[PBEsol] Cr2AlNbSe6 (R3): a-axis length = 6.356 angstrom, unit-cell parameter c = 16.80 angstrom, density = 5.912 g/cc, mean nearest-neighbour (NN) spacing = 2.494 angstrom, shortest Se–X distance (X in the first shell) = 2.474 angstrom, maximum first-shell Se–neighbour separation r_max = 2.632 angstrom
[SevenNet-l3i5 (machine-learned potential)] Li2TaNbSe6 (R3): bulk modulus K = 38 GPa
[EAM (force field)] γ-Fe (remark: not the ground state): GH = 28.67 GPa, Young's modulus E in the Hill approximation = 78.59 GPa, elastic stiffness constant C11 = 105.6 GPa, elastic stiffness constant C12 = 98.76 GPa, elastic stiffness constant C44 = 80.00 GPa [expt.: Young's modulus = 120 GPa (austenite (fcc), 1185 K, dynamic technique), C11 = 154 GPa (fcc, 1428 K), C12 = 122 GPa (γ (fcc), single crystal, 1428 K, adiabatic, approximate), C44 = 77 GPa (fcc, 1428 K); Fe (α, Im-3m): shear modulus = 80 GPa (298 K)]
[PBE] Ni2GaAs (Pmn2_1), uniaxially strained by +1% along [010]: maximum first-shell Ni–neighbour separation r_max = 2.982 angstrom, mean ε_trans = -0.399 %
[PBE+D3(BJ)] AsPN2Cl4 (Cm), uniaxially strained by +4.5% along [010]: strain-induced change in total energy = 1.211 meV atom⁻¹, σ (uniaxial, tension positive) = 0.454 GPa
[PBE] cubic Na3SbSe4 (I-43m), +2.4% (001) biaxial strain: cell volume per atom = 27.7 Å3/atom [expt.: unstrained Na3SbSe4 (I-43m): volume = 26.38 Å³/atom (diffraction)]
[PBEsol] γ-AlH3, uniaxially strained by -1% along [100]: maximum first-shell H–neighbour separation r_max = 1.769 angstrom, mean ε_trans = 0.247 %
[rigid-ion Morse (force field)] α-quartz GeO2, uniaxially strained by -0.75% along [11-20]: cell volume per atom = 16.5 Å3/atom [expt.: unstrained GeO2 (P3221): volume = 13.53 Å³/atom (diffraction)]
[PBE] B1 PbS, +1.2% [001]/[110] shear strain: strain-induced change in total energy = 0.247 meV atom⁻¹, shear stress σs = 0.241 GPa
[PBEsol] CSi5 (P3m1): bulk modulus K = 102 GPa
[LDA] ordered Ga0.5Al0.5N (P3m1): Debye temperature (elastic) = 741.9 K
[r2SCAN] BaSrFeBiO6 (F-43m), P = 4 GPa (remark: not the ground state; doubtful): density of states N(E) averaged over approximately EF ± 0.2 eV = 0.089 states/eV per atom, spin polarization near the Fermi level = 42.03 %
[B3LYP] K4ZrCO6 (C2), using the K4TiCO6 cell parameters: calculated electronic band gap = 5.30 eV
[SevenNet-l3i5 (machine-learned potential)] L10 NiFe: cell volume per atom = 11.3 Å3/atom [expt.: volume = 11.49 Å³/atom (diffraction)]
[r2SCAN+rVV10] orthorhombic PbO, +4.5% [001]/[100] shear strain: calculated minimum direct band gap = 2.441 eV [expt.: unstrained PbO (P4/nmm): smallest direct gap = 2.84 eV (300 K, optical absorption)]
[LDA] ordered Ge2.5Si0.5N4 (R-3m), uniaxially strained by -2.4% along [1-100]: strain-induced change in total energy = 8.508 meV atom⁻¹, σ (uniaxial, tension positive) = -12.24 GPa
[PBE0@PBE] Ga4TeSe3 (P3m1), -1% biaxial strain in the (0001) plane: calculated electronic band gap = 2.05 eV
[PBEsol] BaCaSn2O6 (Amm2): effective mass of electrons = 0.19 m₀
[PBE+D3] Li2InPb (Fm-3m): cell volume per atom = 20.2 Å3/atom
[SevenNet-l3i5 (machine-learned potential)] ordered In0.5Al0.5P (P-4m2): cell volume per atom = 23.6 Å3/atom
[LDA (VWN)] ScNbO4 (P-4m2): calculated electronic band gap = 1.83 eV [expt.: ScNbO4 (monoclinic wolframite-type, P2/c): band gap = 4.8 eV (powder, UV-vis diffuse reflectance)]
[PBE] CoRu3Si4 (Pm): density of states N(E) averaged over approximately EF ± 0.2 eV = 0.622 states/eV per atom, spin polarization near the Fermi level = -3.38 %, maximum local spin moment = 0.490 μ_B
[LDA] 1T-Li2MnO2: maximum local spin moment = 4.279 μ_B
[LDA (VWN)] Fe5Co2PdNi2 (P4/mmm), P = 6 GPa: density of states N(E) averaged over approximately EF ± 0.2 eV = 1.159 states/eV per atom, spin polarization near the Fermi level = -73.26 %, maximum local spin moment = 2.800 μ_B
[LDA] alpha-cristobalite SiO2 (P4_32_12), +4.5% [001]/[100] shear strain: softest optical mode frequency at q = 0 (negative if unstable) = 42.81 1/cm, average ε∞ = 2.318, long-wavelength index of refraction (isotropic average) = 1.523 [expt.: unstrained SiO2 (P41212): electronic permittivity = 2.21 (in the basal plane); unstrained SiO2 (cristobalite, P41212): refractive index = 1.49 (at 589 nm, single listed index)]
[optB86b-vdW] NaTiNBr (R3m), +3% biaxial strain in the (0001) plane: avg. Fermi velocity vF = 1.476 10⁵ m/s, maximum local spin moment = 0.822 μ_B, strain-induced change in total energy = 18.35 meV atom⁻¹, mean in-plane stress (negative in compression) = 5.913 GPa
[rigid-ion Morse (force field)] ilmenite-type MnTiO3, +2.25% [1-100]/[11-20] shear strain: strain-induced change in total energy = 1.608 meV atom⁻¹, shear stress σs = 2.034 GPa
[PBEsol] CuCo2Ni (P-6m2): density of states N(E) averaged over approximately EF ± 0.2 eV = 0.908 states/eV per atom, avg. Fermi velocity vF = 3.206 10⁵ m/s, spin polarization near the Fermi level = -64.24 %, maximum local spin moment = 1.620 μ_B, unscreened plasma energy averaged over polarisation directions = 6.126 eV, ħω_p,ab = 6.399 eV
[GLLB-SC] K2AgBi (Cmcm), uniaxially strained by -1.5% along [100]: harmonic mean of the directional hole effective masses = 1.679 m₀
[PET-OMat-S+D3(BJ) (machine-learned potential)] Mg2Hg3Te5 (Imm2), +0.75% shear strain between [100] and [010]: strain-induced change in total energy = 0.045 meV atom⁻¹, shear stress σs = 0.052 GPa
[HSE06] Hg2PBr, two-dimensional structure (remark: doubtful): electron affinity χ = 3.91 eV
[PW91] InB2AlN4 (P3m1): effective mass of electrons = 0.38 m₀